Compound  Space group  System  Functional  Remark  Result  experiment
RuCo3N  C2  -  PBE  -  density of states within about 0.2 eV of the Fermi energy 1.262 states/eV per atom; spin polarization near EF -51.82 %; largest local magnetic moment (spin contribution) 1.448 μB  -
NbFeCoSi  F4̄3m, no. 216  +3% [110] uniaxial strain, lateral dimensions fixed  CHGNet 0.3.0 (machine-learned potential)  -  energy difference ΔE with respect to the unstrained lattice 8.334 meV atom⁻¹; axial stress under uniaxial loading (tensile positive) 7.725 GPa  -
6H-SiC  P63mc  started as P63mc  Tersoff (force field)  -  ΔE relative to Cm -469.1 meV atom⁻¹  -
theta-Al₂O₃  -  (001) biaxial strain, ε = +3%  PET-OMAD-S+D3(BJ) (machine-learned potential)  without LO-TO splitting  highest Γ-point phonon frequency 813 cm⁻¹  unstrained Al2O3 (corundum, R-3c): highest zone-centre phonon = 751 cm⁻¹ (ceramic, Raman backscattering)
TaNb₃N₄  R3̄m, no. 166  P = 7.5 GPa  r2SCAN  -  a-axis length 3.099 Å; c lattice constant 30.25 Å; mass per unit volume 10.21 g cm⁻³; mean nearest-neighbour distance 2.178 Å; minimum distance from N to its nearest neighbors 2.161 Å; longest N–neighbour distance in the first coordination sphere 2.218 Å  -
MoN₂  P6₃/mmc, no. 194  -  AM05  -  Voigt–Reuss–Hill shear modulus 217.6 GPa; VRH Young's modulus 540.8 GPa; elastic constant C11 546.4 GPa; elastic constant C12 186.9 GPa; elastic constant C13 201.4 GPa  -
half-Heusler TiCoSb  -  -  r2SCAN  without LO-TO splitting  highest Γ-point phonon frequency 261 cm⁻¹  highest zone-centre phonon = 264 cm⁻¹ (half-Heusler, 300 K, Raman spectroscopy)
CdSn₂Te₃  P3̄m1, no. 164  -  rSCAN  doubtful: it includes the strain energy of another functional's geometry  ΔEf -0.30 eV/atom  -
cubic Gd₂O₃  -  -  MACE-MPA-0 (machine-learned potential)  -  volume 16.0 Å3/atom  volume = 15.80 Å³/atom (293 K, diffraction)
Ga3AlAs4  Pm  +1% biaxial strain in the (001) plane  PET-MAD-S 1.6 (machine-learned potential)  -  energy difference ΔE with respect to the unstrained lattice 2.189 meV atom⁻¹; average in-plane stress (tensile positive) 1.513 GPa  -
M'-LuTaO₄  -  ε_[010] = +0.5%, uniaxial  r2SCAN  -  effective mass of electrons 2.06 m0  -
Hf₂Zr₃N₅  R3̄m, no. 166  -  PET-MAD-S 1.6 (machine-learned potential)  -  bulk modulus B0 214 GPa  -
Sb₃B₅N₈  Pmm2, no. 25  -  rev-vdW-DF2  -  mass per unit volume 4.175 g cm⁻³; mean nearest-neighbour distance 1.570 Å; a-axis length 5.492 Å; unit-cell parameter b 5.835 Å; c lattice constant 6.596 Å; mean distance between the antimony site and the 3 closest atoms 2.279 Å  -
CrCl₃  -  2D sheet  LDA  -  largest local magnetic moment (spin contribution) 2.708 μB  -
BaSrHfTiO₆  Pmmm, no. 47  -  PBE  -  volume 13.7 Å3/atom  -
Li₂SrNb₂O₇  Cmcm, no. 63  -  HSE06@PBE  -  theoretical smallest direct gap 3.720 eV  -
TaNbCN  R3̄m, no. 166  38% unlike-species pairs, R3̄m ordering  PBEsol  -  density of states within about 0.4 eV of the Fermi energy 0.312 states/eV per atom; total energy minus that of the R3̄m configuration in which 25% of pairs are unlike -2.616 meV atom⁻¹  -
double perovskite Ca₃WO₆  -  (001) biaxial strain, ε = +1.6%  PBE  doubtful  harmonic mean of the directional hole effective masses 3.744 m0; energy difference ΔE with respect to the unstrained lattice 4.676 meV atom⁻¹  -
ZrTi₂Hf₂N₅  R3m, no. 160  -  PET-MAD-S 1.6 (machine-learned potential)  -  elastic constant C44 180.1 GPa; Voigt-Reuss-Hill Poisson ratio ν_VRH 0.250; polycrystalline longitudinal sound velocity 6.694 km s⁻¹; transverse sound velocity vt of the polycrystalline aggregate 3.863 km s⁻¹; Debye temperature from elastic constants 575.7 K  -
CuCdInO3  P3m1  at 5 GPa  r2SCAN  -  volume 11.9 Å3/atom  -
theta-TaN  P-6m2  -2.4% biaxial strain in the (0001) plane  PBEsol  -  lowest optical phonon frequency at Γ (imaginary shown as negative) 558.1 cm⁻¹  -
K₂AgNiF₆  Fm3̄m, no. 225  -  PBE  -  density of states within about 0.2 eV of the Fermi energy 0.164 states/eV per atom; spin polarization near EF 99.61 %; largest local magnetic moment (spin contribution) 1.075 μB  -
rutile-type ZrO2  P42/mnm  -  PBEsol  -  ΔE relative to P42/nmc 49.77 meV atom⁻¹  -
ZrMoSiGe  Pmmm, no. 47  -  r2SCAN  -  a-axis length 3.535 Å; unit-cell parameter b 4.000 Å; c lattice constant 4.689 Å; mass per unit volume 7.210 g cm⁻³; mean nearest-neighbour distance 2.669 Å; minimum distance from Mo to its nearest neighbors 2.669 Å  -
InGaS₂  P3m1, no. 156  -  HSE06@PBE  -  theoretical band gap Eg 1.82 eV  -
PbGe₃  C2/m, no. 12  -  PET-OMat-S (machine-learned potential)  -  ΔEf 0.18 eV/atom  -
HgMnSSe  R3m, no. 160  -  LDA  -  net spin moment 0.62 Bohr magnetons per atom  -
Sn₃Ge₄C  P3m1, no. 156  (101̄0) biaxial strain, ε = -2.25%  GFN1-xTB (tight binding)  -  energy difference ΔE with respect to the unstrained lattice 5.876 meV atom⁻¹; average in-plane stress (tensile positive) -1.876 GPa  -
AlBN2  Cm  -1.6% biaxial strain in the (100) plane  PBEsol  -  energy difference ΔE with respect to the unstrained lattice 7.943 meV atom⁻¹; average in-plane stress (tensile positive) -8.657 GPa  -
Ru₂PtNi  P3m1, no. 156  -  PET-OMat-S (machine-learned potential)  -  ΔEf 0.03 eV/atom  -
spinel CuV₂S₄  -  P = 1.5 GPa  PBEsol  -  volume 16.2 Å3/atom  -
Na₃CrP₂O₈  C2/c, no. 15  -  PBE+U  -  volume 11.6 Å3/atom  -